Compound & Space group & Case & expt. & Method & Remark & Result \\
\hline
MnRuGe & P-62m & neutral Mn vacancy, Mn-rich & - & r2SCAN meta-GGA & - & formation energy 1.72 eV \\
Zr3GeO8 & I-42m & - & volume 10.91 Å³/atom (diffraction) & DFT (PBEsol) & - & volume 10.9 Å³/atom \\
LaMg6Ge2 (lanthanum magnesium germanide) & P4/mmm & (102) face & - & r2SCAN meta-GGA & - & surface energy 0.84 J/m2 \\
alpha-SnSe & Pnma & - & formation enthalpy -94.1 kJ/mol (298 K) & vdW-DF3-opt2 & - & formation energy -0.47 eV/atom \\
SnIrSe (tin iridium selenide) & P2_1/c & - & - & r2SCANh & - & formation energy -0.52 eV/atom \\
Bi2GeTe4 & R3m & - & Bi2GeTe4 (trigonal, R-3m): band gap 0.19 eV & HSE06 hybrid DFT & - & calculated band gap 0.57 eV \\
Y24Al7WO48 (yttrium aluminum tungsten oxide) & P1 & - & - & r2SCAN meta-GGA & the magnetic order is undecided & net magnetic moment 0.04 μB/atom \\
Mo2RhB2 (molybdenum rhodium boride) & Pnnm & (120) face & - & r2SCAN meta-GGA & - & work function 4.25 eV \\
Pr2Zr2O7 (praseodymium zirconium oxide) & Fd-3m & (331) face & - & r2SCAN meta-GGA & - & surface energy 1.29 J/m2 \\
ZnSnBi2 intermetallic & I-42d & - & - & r2SCAN meta-GGA & - & volume 34.7 Å³/atom \\
Au3AsS4 & I-42m & - & - & r2SCAN meta-GGA & - & density 7.44 g/cm³; energy above competing phases 250 meV/atom; cohesive energy 3.01 eV/atom; states at Fermi level 0.03 per eV per atom \\
CoMn2O4 (cobalt manganese oxide) & I4_1/amd & - & - & r2SCAN meta-GGA & - & shear modulus 63 GPa; Young's modulus 166 GPa \\